DFT results

At the optB88-vdW level, chromium molybdenum nitride (CrMoN$_{2}$) [No. 164] (biaxial ε$_{∥}$ = -1.5%, (11-20) plane) (remark: doubtful) shows a density of states N(E) averaged over approximately E$_{F}$ ± 0.2 eV of 0.663 states/eV per atom and a mean magnitude of the group velocity on the Fermi surface of 4.399 10⁵ m/s. According to WC, the Ti-Rh-Ga compound Ti$_{2}$RhGa [No. 47] has a density of states N(E) averaged over approximately E$_{F}$ ± 0.2 eV of 1.007 states/eV per atom and a mean magnitude of the group velocity on the Fermi surface of 2.868 10⁵ m/s. According to DFT-PBEsol, the Ti-Ru-Al compound Ti$_{2}$Ru$_{3}$Al$_{3}$ [No. 115] (biaxial ε$_{∥}$ = +1.6%, (100) plane) has a density of states N(E) averaged over approximately E$_{F}$ ± 0.2 eV of 0.518 states/eV per atom. At the SCAN level, TaBiN$_{2}$Cl$_{2}$ [No. 65] (remark: doubtful: the k-mesh, or the interpolation on it, may be too coarse) shows a density of states N(E) averaged over approximately E$_{F}$ ± 0.2 eV of 0.176 states/eV per atom. At the DFT-PBEsol level, rhenium carbide (Re$_{3}$C) [No. 63] (at 6 gigapascals) shows a density of states N(E) averaged over approximately E$_{F}$ ± 0.2 eV of 0.292 states/eV per atom. According to DFT-PBEsol, the Ta-Ru-Co compound TaRu$_{2}$Co$_{3}$ [No. 156] has a density of states N(E) averaged over approximately E$_{F}$ ± 0.2 eV of 1.121 states/eV per atom, a near-E$_{F}$ spin polarization of -5.32 % and a highest spin moment of any atom of 1.245 Bohr magnetons. According to BLYP, CdSiCTe [P3m1] has a density of states N(E) averaged over approximately E$_{F}$ ± 0.2 eV of 0.275 states/eV per atom and a mean magnitude of the group velocity on the Fermi surface of 3.182 10⁵ m/s. At the DFT-PBE level, the Pt-Mg compound PtMg$_{2}$ [No. 225] shows a density of states N(E) averaged over approximately E$_{F}$ ± 0.2 eV of 0.293 states/eV per atom, a mean magnitude of the group velocity on the Fermi surface of 9.699 10⁵ m/s, a G$_{H}$ of 25.76 GPa, a Hill-averaged Young's modulus of 68.80 GPa, a c$_{11}$ of 110.5 GPa and a c$_{12}$ of 49.50 GPa. According to DFT-PBEsol, Pd$_{2}$GeIn [No. 21] has a density of states N(E) averaged over approximately E$_{F}$ ± 0.2 eV of 0.489 states/eV per atom and a mean magnitude of the group velocity on the Fermi surface of 5.804 10⁵ m/s. According to DFT-PBEsol, Pt4GeSi3 [R3m] has a density of states N(E) averaged over approximately E$_{F}$ ± 0.2 eV of 0.233 states/eV per atom. According to revPBE, ordered AlP$_{0.5}$As$_{0.5}$ [No. 166] (biaxial ε$_{∥}$ = +1%, (0001) plane) has a density of states N(E) averaged over approximately E$_{F}$ ± 0.2 eV of 0.361 states/eV per atom, a mean magnitude of the group velocity on the Fermi surface of 6.714 10⁵ m/s, a strain energy of 1.968 meV atom⁻¹ and a mean in-plane stress (negative in compression) of 1.427 GPa. At the DFT-r2SCAN level, CSi$_{3}$ [No. 160] shows a density of states N(E) averaged over approximately E$_{F}$ ± 0.2 eV of 0.195 states/eV per atom and a mean magnitude of the group velocity on the Fermi surface of 7.747 10⁵ m/s. At the DFT-PBE level, TiTaO4 [Cmmm] (-3% uniaxial strain along [010]) shows a density of states N(E) averaged over approximately E$_{F}$ ± 0.2 eV of 0.535 states/eV per atom, a near-E$_{F}$ spin polarization of 59.58 %, a highest spin moment of any atom of 0.519 Bohr magnetons, a strain energy of 11.34 meV atom⁻¹ and a longitudinal stress in uniaxial tension (+) or compression (−) of -10.47 GPa. According to DFT-r2SCAN, Co$_{3}$SeSi$_{2}$S [No. 160] has a density of states N(E) averaged over approximately E$_{F}$ ± 0.2 eV of 0.267 states/eV per atom, a near-E$_{F}$ spin polarization of 92.15 % and a highest spin moment of any atom of 0.388 Bohr magnetons. According to DFT-PBEsol, the Ni-Cu-Al compound Ni$_{3}$Cu$_{2}$Al$_{5}$ [No. 123] (-3% uniaxial deformation along [110]) (remark: doubtful: the k-mesh, or the interpolation on it, may be too coarse) has a density of states N(E) averaged over approximately E$_{F}$ ± 0.2 eV of 0.268 states/eV per atom. At the DFT-PBE level, tantalum niobium molybdenum carbide (Ta$_{2}$NbMo$_{2}$C$_{5}$) [No. 139] (biaxial ε$_{∥}$ = -2%, (001) plane) shows a density of states N(E) averaged over approximately E$_{F}$ ± 0.2 eV of 0.361 states/eV per atom, a strain energy of 23.70 meV atom⁻¹ and a mean in-plane stress (negative in compression) of -17.98 GPa. According to SCAN, barium manganese antimonide (BaMn$_{2}$Sb$_{2}$) [No. 139] (remark: not the ground state) has a density of states N(E) averaged over approximately E$_{F}$ ± 0.2 eV of 0.696 states/eV per atom, a near-E$_{F}$ spin polarization of -39.05 % and a highest spin moment of any atom of 3.887 Bohr magnetons. Experiment gives it an ordered moment of 3.83 μB (for Mn, at 6 K, by neutron diffraction, on a single crystal). According to PBE+D3(BJ), AlGaCO [No. 156] (+2.4% uniaxial deformation along [0001]) has a density of states N(E) averaged over approximately E$_{F}$ ± 0.2 eV of 0.089 states/eV per atom. At the DFT-PBE level, ordered NiGe$_{0.25}$Si$_{0.75}$ [No. 6] shows a density of states N(E) averaged over approximately E$_{F}$ ± 0.2 eV of 0.271 states/eV per atom. At the DFT (LDA) level, lithium iridium osmium oxide (Li$_{2}$IrOsO$_{6}$) [No. 148] shows a density of states N(E) averaged over approximately E$_{F}$ ± 0.2 eV of 0.426 states/eV per atom. At the MS2 level, Ga$_{3}$AsSb$_{2}$ [No. 156] (biaxial ε$_{∥}$ = +1%, (0001) plane) (remark: doubtful) shows a density of states N(E) averaged over approximately E$_{F}$ ± 0.2 eV of 0.024 states/eV per atom. According to revTPSS, calcium titanium niobium oxide (Ca$_{2}$TiNbO$_{6}$) [No. 123] (remark: doubtful) has a density of states N(E) averaged over approximately E$_{F}$ ± 0.2 eV of 0.193 states/eV per atom. According to GFN1-xTB (tight binding), R8 Ge (biaxial ε$_{∥}$ = +2%, (0001) plane) has a density of states N(E) averaged over approximately E$_{F}$ ± 0.2 eV of 0.094 states/eV per atom, a strain energy of 6.711 meV atom⁻¹ and a mean in-plane stress (negative in compression) of 2.262 GPa. According to r²SCAN+rVV10, TaSe2 [R-3m] has a density of states N(E) averaged over approximately E$_{F}$ ± 0.2 eV of 0.490 states/eV per atom and a mean magnitude of the group velocity on the Fermi surface of 5.512 10⁵ m/s. At the optB88-vdW level, PtVS$_{2}$Se$_{2}$ [No. 12] shows a density of states N(E) averaged over approximately E$_{F}$ ± 0.2 eV of 0.391 states/eV per atom, a near-E$_{F}$ spin polarization of 66.07 % and a highest spin moment of any atom of 1.238 Bohr magnetons. At the DFT-PBE level, ordered Si$_{0.5}$Ge$_{0.25}$Sn$_{0.25}$ [No. 156] shows a density of states N(E) averaged over approximately E$_{F}$ ± 0.2 eV of 0.107 states/eV per atom. At the DFT-PBEsol level, copper magnesium cadmium antimonide (Cu$_{3}$Mg$_{2}$CdSb$_{4}$) [No. 111] (at 2 gigapascals) shows a density of states N(E) averaged over approximately E$_{F}$ ± 0.2 eV of 0.373 states/eV per atom. According to DFT-r2SCAN, CuSe [F-43m] has a density of states N(E) averaged over approximately E$_{F}$ ± 0.2 eV of 0.795 states/eV per atom and a mean magnitude of the group velocity on the Fermi surface of 5.353 10⁵ m/s. According to DFT-PBEsol, tantalum tungsten oxide (TaWO$_{4}$) [No. 187] (biaxial ε$_{∥}$ = +0.75%, (0001) plane) has a density of states N(E) averaged over approximately E$_{F}$ ± 0.2 eV of 0.484 states/eV per atom. At the DFT-r2SCAN level, Pt3Cd3Ga2 [Pmm2] shows a density of states N(E) averaged over approximately E$_{F}$ ± 0.2 eV of 0.314 states/eV per atom. At the DFT-PBE level, Co4HfZrSi4 [Cmmm] shows a density of states N(E) averaged over approximately E$_{F}$ ± 0.2 eV of 0.511 states/eV per atom. According to DFT-PBEsol, V2Se5 [I4/mmm] (at 2 GPa) has a density of states N(E) averaged over approximately E$_{F}$ ± 0.2 eV of 0.711 states/eV per atom.